Simulation summary

## silver copper antimonide AgCu₂Sb [R3̄m, no. 166], at 4.5 GPa
PET-OMat-S (machine-learned potential) results
cell volume per atom: 16.2 Å³ per atom

## B₂NP [P3̄m1, no. 164]
GFN1-xTB (tight binding) results
cell volume per atom: 10.3 Å³ per atom

## cobalt nickel silicide Co₃Ni₂Si₁₀ [C2/m, no. 12], -1.2% biaxial strain in the (001) plane
MACE-MPA-0 (machine-learned potential) results
cell volume per atom: 13.0 Å³ per atom

## hafnium tantalum carbide HfTa₃C₄ [Pm3̄m, no. 221]
RPBE results
cell volume per atom: 11.7 Å³ per atom

## bismuth samarium copper oxide BiSmCuO₄ [I4mm, no. 107]
PET-OMat-S (machine-learned potential) results
cell volume per atom: 14.0 Å³ per atom

## PdNiSi2 [P21/m]
GGA-PBE results
cell volume per atom: 13.7 Å³ per atom

## C₃Si [Imm2, no. 44], +2% uniaxial strain along [100]
Tersoff (force field) results
remark: doubtful: it relaxed to a cell whose proportions differ from the given one's by over 8%
cell volume per atom: 8.5 Å³ per atom

## Li-La-Ag compound LiLaAg₂ [P4/mmm, no. 123], -1.6% uniaxial strain along [110]
PW91 results
cell volume per atom: 23.5 Å³ per atom

## V2GeO4F2 [Pnma]
CHGNet 0.3.0 (machine-learned potential) results
cell volume per atom: 12.2 Å³ per atom
experiment: volume = 11.33 Å³/atom (diffraction)

## marcasite FeTe2 [Pnnm], -1% uniaxial strain along [010]
GGA-PBEsol results
cell volume per atom: 20.2 Å³ per atom
experiment: unstrained FeTe2 (Pnnm): volume = 21.44 Å³/atom (diffraction)

## barium zirconium hafnium oxide Ba₃ZrHf₂O₉ [P3̄m1, no. 164]
MACE-MPA-0 (machine-learned potential) results
cell volume per atom: 15.1 Å³ per atom

## In₄STe₃ [Cmmm, no. 65], +0.8% biaxial strain in the (001) plane
GGA-PBE results
cell volume per atom: 32.6 Å³ per atom

## cadmium zinc oxide CdZn₃O₄ [C2/m, no. 12]
SevenNet-l3i5 (machine-learned potential) results
cell volume per atom: 11.1 Å³ per atom

## Ge₃Si₂Sn [I4̄m2, no. 119]
r²SCAN results
cell volume per atom: 23.6 Å³ per atom

## As [P4/mmm, no. 123]
LDA results
cell volume per atom: 19.2 Å³ per atom
experiment: As (R-3m): volume = 21.53 Å³/atom (diffraction)

## tausonite (O₃SrTi), +2.25% uniaxial strain along [111]
GGA-PBE results
cell volume per atom: 12.3 Å³ per atom
experiment: unstrained O3SrTi (Pm-3m): volume = 11.91 Å³/atom (diffraction)